Computed values

According to HSEsol, LaSeI (R-3m) has a calculated band gap of 3.29 eV.

At the r2SCAN level, CeRh₂Si (Cmcm) shows a calculated band gap of 0.00 eV.

At the PBEsol level, HfMnRh₂ (Fm-3m) shows a calculated band gap of 0.00 eV.

According to r2SCAN, Br₆CdK₂Mg (P2₁/m) has a calculated band gap of 3.78 eV.

According to HSE06, ilmenite-type CuVO3 (R-3) has a calculated band gap of 1.45 eV.

According to r²SCAN+rVV10, HfLuTe (I4/mmm) has a calculated band gap of 0.00 eV.

At the r²SCAN+rVV10 level, Mo₄NiSeTa₄ (P4/nmm) shows a calculated band gap of 0.00 eV.

At the HSE06 level, GeO₆Rb₂Te (R3) shows a calculated band gap of 4.58 eV.

At the r2SCAN level, FeMn₂O₆Ta (R3) shows a calculated band gap of 0.67 eV.

At the PBE level, La2MoO6 (C2/c) shows a calculated band gap of 3.14 eV. In experiments on La2MoO6 (I-42m), the band gap is 3.65 eV (powder, absorption edge from reflection spectrum).

According to DD-r²SCANH with spin-orbit coupling, AsCsZn (P6₃/mmc) has a calculated band gap of 1.21 eV.

At the HSE06 level, BeGeN₂ (Pm) shows a calculated band gap of 4.83 eV. Experimentally, BeGeN2 (Pmc21) has a band gap of 4.9 eV (powder, diffuse reflectance).

At the r²SCAN+rVV10 level, AsHf₂Te₂ (R-3m) shows a calculated band gap of 0.00 eV.

According to HSE06, CsAgF4 (C2/m) has a calculated band gap of 4.06 eV.

According to HSE06, rock-salt RbI (Fm-3m) has a calculated band gap of 4.79 eV. In experiments on RbI (Fm-3m), the band gap is 6.1 eV (rocksalt).

According to r2SCAN, MgNa₃NbO₅ (P2/c) has a calculated band gap of 3.44 eV.

At the r2SCAN level, CoF4 (Cmce) shows a calculated band gap of 0.66 eV.

At the r2SCAN level, Au₂NiZn (P4/mmm) shows a calculated band gap of 0.00 eV.

At the HSE06 level, C₂N₂Ni (Fmm2) shows a calculated band gap of 4.46 eV. When C2N2Ni (I41/amd) is measured, the band gap is 2.0 eV (powder, diffuse reflectance edge).

At the HSE06 level, tetragonal TlInSe2 (I4/mcm) shows a calculated band gap of 1.21 eV. When it is measured, the band gap is 1.18 eV (300 K, optical absorption edge).

At the r2SCAN level, CaEu₄O₅ (I4/m) shows a calculated band gap of 0.00 eV.

At the HSE06 level, LiSr4B3N6 (Im-3m) shows a calculated band gap of 3.21 eV.

At the r2SCAN level, 2H-tungsten sulfoselenide shows a calculated band gap of 1.26 eV. Measurements on WSeS (P3m1) find an optical gap of 1.84 eV (film, 1 layer, photoluminescence band centre).

According to DD-RSH-CAM with spin-orbit coupling, LiBaAs (P-6m2) has a calculated band gap of 1.32 eV.